BP, sheet by r2SCAN meta-GGA (remark: without LO-TO splitting) → highest-frequency Γ mode without LO–TO splitting 978 1/cm
ZrNbSi₂ (Pmc2₁, orthorhombic) by PET-OMAD-S (machine-learned potential) (remark: without LO-TO splitting) → highest-frequency Γ mode without LO–TO splitting 419 1/cm
SiO2 (P6322), +2.4% biaxial strain in the (0001) plane by non-SCC DFTB (tight binding) (remark: without LO-TO splitting) → highest-frequency Γ mode without LO–TO splitting 1242 1/cm; vs expt.: unstrained SiO2 (P42/mnm): highest zone-centre phonon = 966.2 cm⁻¹ (Raman)
Nb6As5P (C2) by DFT (PBEsol) (remark: without LO-TO splitting) → highest-frequency Γ mode without LO–TO splitting 365 1/cm
Al2AsP (P21/m) by PET-MAD-S 1.6 (machine-learned potential) (remark: without LO-TO splitting) → highest-frequency Γ mode without LO–TO splitting 470 1/cm
BaCaF₂Cl₂ (P4mm, tetragonal) by DFT-LDA (remark: without LO-TO splitting) → highest-frequency Γ mode without LO–TO splitting 323 1/cm
Rb2TaNbO6 (Fm-3m) by DFT (PBE) (remark: without LO-TO splitting) → highest-frequency Γ mode without LO–TO splitting 816 1/cm
LiF by DFT (PBEsol) (remark: without LO-TO splitting) → highest-frequency Γ mode without LO–TO splitting 315 1/cm; vs expt.: highest zone-centre phonon = 305.2 cm⁻¹
h-ScN (P63/mmc) by r2SCAN meta-GGA (remark: without LO-TO splitting) → highest-frequency Γ mode without LO–TO splitting 519 1/cm; vs expt.: ScN (Fm-3m): highest zone-centre phonon = 340.7 cm⁻¹ (film, spectroscopic ellipsometry)
Hf₂V₂Si₃Ge (Pm, monoclinic) by PET-MAD-S 1.6 (machine-learned potential) (remark: without LO-TO splitting) → highest-frequency Γ mode without LO–TO splitting 475 1/cm
Nb₂SSe₃ (P6̄m2, hexagonal) by GFN1-xTB (tight binding) (remark: without LO-TO splitting) → highest-frequency Γ mode without LO–TO splitting 318 1/cm
Pb₃Hg₃S₃TeSe₂ (P31m, trigonal) by PET-OMAD-S (machine-learned potential) (remark: without LO-TO splitting) → highest-frequency Γ mode without LO–TO splitting 283 1/cm
Sr2ZrTiO6 (I4/m), +0.5% uniaxial strain along [001] by DFT (PBEsol) (remark: without LO-TO splitting) → highest-frequency Γ mode without LO–TO splitting 803 1/cm
La₂MoSbS₂ (P4̄m2, tetragonal) by MACE-MPA-0 (machine-learned potential) (remark: without LO-TO splitting) → highest-frequency Γ mode without LO–TO splitting 217 1/cm
Tl₂InGaSe₄ (I4̄2m, tetragonal) by MACE-MPA-0 (machine-learned potential) (remark: without LO-TO splitting) → highest-frequency Γ mode without LO–TO splitting 229 1/cm
PtS₂ (P3̄m1, trigonal), (0001) plane strained biaxially by -0.8% by GFN1-xTB (tight binding) (remark: without LO-TO splitting) → highest-frequency Γ mode without LO–TO splitting 249 1/cm; vs expt.: PtS2 (P-3m1): highest zone-centre phonon = 343 cm⁻¹ (film, Raman)